Computed values

When PbVO2(SeO3)F [Pbca, no. 61] is calculated with PBEsol, the energy of formation is -1.75 eV/atom. We ran vdW-DF-cx on Heusler Ni2TiGa and found that its net moment is 0.00 μB/atom. Experiment gives Rh2S3 (Pbcn) a band gap of 0.8 eV (300 K, thermal activation). We ran r2SCAN on bowieite (Rh2S3) and found that its theoretical band gap is 0.46 eV. Experimentally, NaBr (Fm-3m) has a highest zone-centre phonon of 135 cm⁻¹ (film, far-infrared transmission). We ran rev-vdW-DF2 on B1 NaBr (remark: without LO-TO splitting) and found that its top optical phonon is 139 cm-1.